At the DFT (PBEsol) level, CdHg2SeTe2 (I-4m2) shows an elastic constant C44 of 18.84 GPa, a Poisson's ratio ν_H in the Hill approximation of 0.361, an aggregate compressional wave velocity V_P of 2.944 km s⁻¹, a transverse elastic wave velocity in the polycrystal of 1.372 km s⁻¹ and a θ_D from elastic constants of 144.0 K.
According to SevenNet-0+D3(BJ) (machine-learned potential), BaCdSe2O6 (R-3) has a bulk modulus B_0 of 57 GPa.
At the HSE06 hybrid DFT level, CaNbNO2 (I4cm) shows a mean atomic volume of 12.4 Å³ per atom.
At the r2SCAN+SOC level, In2Al2N3Sb (Pm) shows a mean atomic volume of 16.6 Å³ per atom.
At the PET-OMAD-S (machine-learned potential) level, Ga3AlPAs3 (Pmm2) (-1.5% isotropic strain within the (001) plane) shows a strain energy per atom of 3.292 meV per atom and a ⟨σ_∥⟩ (tension positive) of -1.616 GPa.
At the DFT (PBEsol) level, rutile IrO2 shows a mean atomic volume of 10.5 Å³ per atom. As measured, it has a volume of 10.68 Å³/atom (diffraction).
At the r2SCAN meta-GGA level, MgAg2Al2 (C2/m) (under 3 GPa) (remark: without LO-TO splitting) shows a highest-frequency Γ mode without LO–TO splitting of 357 1/cm.
At the r2SCAN meta-GGA level, MoIr5 (Cmmm) (under 12 GPa) shows a DOS near E_F (about ±0.2 eV) of 0.658 states/eV per atom.
According to PET-OMat-S (machine-learned potential), Zr6RhSn (Pm-3) has a min. optical phonon freq. at Γ (imag. as negative) of 69.85 1/cm.
According to DFT (PBEsol), SrLaAgSn (F-43m) has a calculated E_g of 0.00 eV.
According to DFT (PBEsol), ZnTl2Cl2 (I4/mmm) has a mean atomic volume of 34.1 Å³ per atom.
According to DD-RSH-CAM, Ba2SiS4 (Ama2) (at the lattice parameters of Sr2SiS4) has a calculated E_g of 4.66 eV.
At the optB88-vdW level, MgV2Rh3 (P4/mmm) shows a DOS near E_F (about ±0.2 eV) of 1.161 states/eV per atom, a spin polarization near E_F of 3.30 % and a highest spin magnetic moment among all atomic sites of 0.240 μ_B.
According to MACE-MPA-0 (machine-learned potential), BaGaAlSe4 (P4/nbm) (+1.5% isotropic strain within the (001) plane) has a strain energy per atom of 2.044 meV per atom and a ⟨σ_∥⟩ (tension positive) of 0.695 GPa.
At the HISS level, Sc4Ag4AlIn3 (Imm2) shows a DOS near E_F (about ±0.4 eV) of 0.483 states/eV per atom and an energy of mixing ΔE_mix (reference states: ScAgIn and ScAgAl, both in space group P-6m2) of 2.594 meV per atom.
At the r2SCAN meta-GGA level, Ti3RuPt2Fe3Al3 (Imm2) (remark: doubtful) shows a calculated E_g of 0.00 eV.
According to r2SCAN meta-GGA, TiHf2NbC2 (Pm) has a mean atomic volume of 15.0 Å³ per atom.
At the HSE06 hybrid DFT level, ScTiO (P4/nmm) shows a DOS near E_F (about ±0.2 eV) of 0.522 states/eV per atom, an arithmetic mean of the Voigt and Reuss shear moduli of 84.04 GPa, a modulus of elasticity (Hill average) of 214.7 GPa, an elastic constant C11 of 267.5 GPa, an elastic constant C12 of 82.11 GPa and an elastic constant C13 of 135.4 GPa.
According to DFT (PBEsol), LaCuO2 (P63/mmc) (under biaxial strain of +1% in the (0001) plane, other dimensions fixed) has a calculated lowest direct bandgap of 2.389 eV.
At the SCAN+rVV10 level, LiBiSSe (R3m) shows an electron band mass of 0.24 mₑ.
At the vdW-DF3-opt2 level, PbSe2 (P42/mnm) shows a min. optical phonon freq. at Γ (imag. as negative) of -69.43 1/cm.
According to rMS-RPBEl, TaSb4 (C2/c) has a mean atomic volume of 27.9 Å³ per atom.
At the DFT (PBEsol) level, Pb2CdS2Se (P-3m1) shows a mean atomic volume of 24.4 Å³ per atom.
At the WC level, SnAs3 (Pmm2) shows a DOS near E_F (about ±0.2 eV) of 0.479 states/eV per atom.